HfGeO4 (I41/a): calculated and measured properties

### Lattice constant a
| source | value | notes |
|---|---|---|
| expt. | 4.849 Å | scheelite, X-ray diffraction |
| LAK | 4.887 Å | calculated |
| BEEF-vdW | 4.905 Å | calculated |
| PBEsol | 4.843 Å | calculated |
| RPBE | 4.931 Å | calculated |
| vdW-DF-cx | 4.858 Å | calculated |
| PBE | 4.899 Å | calculated |
| AM05 | 4.848 Å | calculated |
| vdW-DF2 | 4.978 Å | calculated |
| rev-vdW-DF2 | 4.875 Å | calculated |
| LDA | 4.813 Å | calculated |
| r2SCAN+D3 | 4.845 Å | calculated |
| r2SCAN | 4.854 Å | calculated |
| PBE0 | 4.852 Å | calculated |
| HSE06 | 4.852 Å | calculated |

### Volume
| source | value | notes |
|---|---|---|
| expt. | 10.34 Å³/atom | diffraction |
| CHGNet 0.3.0+D3(BJ) (machine-learned potential) | 10.4 Å³/atom | calculated |
| PBEsol | 10.2 Å³/atom | calculated |
| r2SCAN+D3(BJ)-ATM | 10.28 Å³/atom | calculated |
| PBE | 10.63 Å³/atom | calculated |
| r2SCAN | 10.33 Å³/atom | calculated |
| PET-OMat-S+D3(BJ) (machine-learned potential) | 10.38 Å³/atom | calculated |
| CHGNet 0.3.0 (machine-learned potential) | 10.57 Å³/atom | calculated |
| PBE0 | 10.31 Å³/atom | calculated |
| SevenNet-l3i5+D3(BJ) (machine-learned potential) | 10.41 Å³/atom | calculated |
| HSE06 | 10.31 Å³/atom | calculated |
| MS2 | 10.26 Å³/atom | calculated |
| LDA | 10.01 Å³/atom | calculated |
| BEEF-vdW | 10.69 Å³/atom | calculated |
| PET-OMAD-S (machine-learned potential) | 10.22 Å³/atom | calculated |

### Lattice constant c
| source | value | notes |
|---|---|---|
| expt. | 10.497 Å | - |
| expt. | 10.5 Å | scheelite, X-ray diffraction |
| vdW-DF2 | 10.83 Å | calculated |
| revPBE | 10.72 Å | calculated |
| vdW-DF-cx | 10.49 Å | calculated |
| PBEsol | 10.48 Å | calculated |
| HSE06 | 10.51 Å | calculated |
| r2SCAN+D4 | 10.49 Å | calculated |
| BLYP | 10.78 Å | calculated |
| LDA | 10.37 Å | calculated |
| PBE0 | 10.51 Å | calculated |
| rev-vdW-DF2 | 10.54 Å | calculated |
| r2SCAN+rVV10 | 10.48 Å | calculated |
| BEEF-vdW | 10.67 Å | calculated |
| optB88-vdW | 10.58 Å | calculated |
| PBE | 10.62 Å | calculated |

### Bulk modulus
| source | value | notes |
|---|---|---|
| expt. | 242 GPa | - |
| r2SCAN | 238 GPa | calculated |
| AM05 | 232 GPa | calculated |
| revPBE+D3 | 216 GPa | calculated |
| MS2 | 245 GPa | calculated |
| PBE | 210 GPa | calculated |
| optB86b-vdW | 229 GPa | calculated |
| LDA | 250 GPa | calculated |
| PBE0 | 239 GPa | calculated |
| r2SCAN+rVV10 | 244 GPa | calculated |
| PBEsol | 231 GPa | calculated |
| r2SCAN+D4 | 242 GPa | calculated |
| BLYP | 195 GPa | calculated |
| revPBE | 198 GPa | calculated |
| HSE06 | 238 GPa | calculated |